1T-TiSe2 (space group #164) was studied in r²SCAN (remark: without LO-TO splitting), where its maximum zone-center phonon frequency (no LO-TO splitting) equals 298 cm-1.
cubic Laves phase HfV2 was studied in revPBE+D3, where its a-axis lattice constant equals 7.178 angstrom. Experimentally, HfV2 (Fd-3m) has a = 7.398 Å (diffraction).
franklinite (ZnFe2O4) was studied in BEEF-vdW, where its V/N equals 11 A^3/atom. As measured, it has a volume of 10.74 Å³/atom (diffraction).
Within AM05, rock-salt LaSb (space group #225) is found to have a ΔH_f of -1.2 eV atom⁻¹. Measurements on it find a formation enthalpy of -261.1 kJ/mol, or -1.353 eV/atom (300 K, direct-reaction isoperibol calorimetry).